Computed values

compound	symmetry	case	experiment	method	result
Fe3Ag	Pm-3m, No. 221	-	-	DFT-PBE	E_form 0.34 eV per atom
delta-HAlO2	Pmn2_1, No. 31	at a pressure of 10 GPa	HAlO2 (Pmn21) at ambient pressure: volume = 7.05 Å³/atom (diffraction)	PBE+D3	cell volume per atom 6.7 Å3/atom